Simulation summary

[DFT-r2SCAN] HfTa2C3 (I4/mmm), Mn substituting for Hf, 1 in 5: cell parameter a = 3.174 Å, c lattice constant = 13.45 Å, mean dopant-site bond length (CN = 6) = 2.216 Å, change in average atomic volume = -1.929 %
[r2SCAN+rVV10] Mo2S2SeTe (P3m1, No. 156), bismuth-on-selenium substitution (site 1 of 2), on 1 of 6 sublattice sites: substitutional energy = 2.20 eV
[DFT (LDA)] Hf2Ti6CN7 (I4/mmm, No. 139), neutral hafnium vacancy, 32-atom host supercell: density of states within about 0.4 eV of the Fermi energy = 0.338 states/eV per atom
[DFT-PBEsol] SnGe3 (R3m, No. 160): cell parameter a = 4.175 Å, c lattice constant = 20.48 Å
[DFT-PBE] B27 TiSi(010) slab, 9.1 Å thick (remark: doubtful: it includes the strain energy of another functional's geometry): surface formation energy = 1.93 J/m²
[PET-OMat-S (machine-learned potential)] TiNbAlC (P-6m2, No. 187), neutral interstitial helium atom, 32 atoms per supercell, pure elements as reference: formation energy = 1.46 eV
[DFT (LDA)] anatase-type ZrO2(110) slab (I41/amd, No. 141), 7.1 Å thick: EA = 2.97 eV [experiment: ZrO2 (phase not stated): electron affinity 2.4 eV]
[DFT-PBE] CaPbB4C4 (I422): E_f = 0.00 eV atom⁻¹
[PBE0] TiGeO4 (Cmmm), neutral O vacancy (next to 1 Ge and 2 Ti), 24-atom cell: calculated width of the largest electronic gap close to EF = 3.115 eV, calculated occupied-unoccupied gap = 3.115 eV
[MACE-MPA-0+D3(BJ) (machine-learned potential)] AlIn7Te2Se3S3 (P3m1, No. 156): average volume per atom = 29.3 Å3/atom
[DFT-r2SCAN] In6Ga2PAs7 (Pm, No. 6), selenium-on-arsenic substitution (site 2 of 7), on 1 of 14 sublattice sites: cell parameter a = 5.975 Å, unit-cell parameter b = 4.233 Å, c lattice constant = 17.06 Å, mean dopant-site bond length (CN = 4) = 2.740 Å, change in average atomic volume = 1.281 %
[SCAN] SnGeP4O14 (P1): calculated width of the largest electronic gap close to EF = 4.469 eV, calculated occupied-unoccupied gap = 4.469 eV
[DFT-PBEsol] Mg2CdO3(010) slab (Immm, No. 71), 6.7 Å thick: surface formation energy = 0.75 J/m²
[DFT-r2SCAN] C(10-11) slab (R-3, No. 148), 10.2 Å film with H-terminated surfaces: EA = 0.61 eV
[DFT-PBE] K2SiF6, (110) film, about 12 Å thick, with Br for the outermost F: calculated minimum vertical band gap = 1.605 eV
[MACE-MPA-0 (machine-learned potential)] HfNiSi2 (Pmn21, No. 31): E_f = -0.56 eV atom⁻¹
[PBE+D3(BJ)] TiSn2Se6 (P-3m1, No. 164), antimony-on-tin substitution, on 1 of 8 sublattice sites (remark: doubtful: the moment doesn't fit the electron count, so bands are partly filled on this k-mesh): cell spin magnetic moment = 0.645 μ_B, largest single-site spin moment (m_max) = 0.058 μ_B
[DFT-HSE06] Sn2SSe(11-20) slab (R-3m, No. 166), 8.3 Å thick: calculated minimum vertical band gap = 1.315 eV
[DFT-r2SCAN] SrCaTe2(110) slab (P4/mmm, No. 123), 19.4 Å thick: IP = 4.75 eV
[AM05] HfTiO4(100) slab (P21, No. 4), 9.7 Å thick (remark: doubtful: it includes the strain energy of another functional's geometry): surface formation energy = 1.35 J/m²
[rigid-ion Morse (force field)] BaSrSnTiO6 (F-43m, No. 216): bulk modulus B = 160 GPa
[PW91] AuGa2, (111) film, about 14 Å thick, with Sb for the outermost Ga: density of states within about 0.2 eV of the Fermi energy = 0.353 states/eV per atom
[rSCAN] Ga4As3P (P-43m, No. 215), neutral arsenic on the gallium site, 32 atoms per supercell, pure elements as reference (remark: doubtful: it includes the strain energy of another functional's geometry): formation energy = 2.61 eV
[PET-MAD-S 1.6 (machine-learned potential)] tetragonal scheelite BiVO4(001) slab, 11.8 Å thick: surface formation energy = 0.42 J/m²
[SCAN] D019 ZrNi3, neutral zirconium vacancy, supercell size: 24 atoms, chemical potential limit: Ni-rich (remark: doubtful: it includes the strain energy of another functional's geometry): formation energy = 3.72 eV
[DFT-PBE] MgCuAg (Imma, No. 74): calculated Eg = 0.00 eV
[DFT-PBEsol] Li3BaGaTe4 (P-43m, No. 215), neutral tellurium on the lithium site, 36-atom host supercell: mean outward displacement of first-shell atoms from the defect site = 0.235 Å, displacement d_max of the most displaced host atom = 0.454 Å
[MACE-MPA-0 (machine-learned potential)] CsYCdN2 (P222, No. 16): highest zone-center phonon frequency of the computed cell = 525.7 cm⁻¹
[HSEsol] Zr2Ti2Te7Se, sheet (remark: doubtful: it includes the strain energy of another functional's geometry): mixing energy relative to isostructural ZrTiSe4 and ZrTiTe4 sheets = -0.519 meV atom⁻¹
[DFT (LDA)] KFeCl4 (P21/c, No. 14), neutral chlorine vacancy (site 2 of 4), 24-atom host supercell: calculated width of the largest electronic gap close to EF = 1.095 eV, calculated occupied-unoccupied gap = 0.000 eV
[HSE06+D4] CdZn3O4 (Cm, No. 8): calculated width of the largest electronic gap close to EF = 1.891 eV, calculated occupied-unoccupied gap = 1.891 eV [experiment: CdZn3O4 (alloy, P63mc): band gap 2.46 eV (film, near-band-edge luminescence)]
[DFT-PBE] double perovskite Cs2AgSbCl6: average volume per atom = 31.8 Å3/atom [experiment: volume 30.32 Å³/atom (213 K, diffraction)]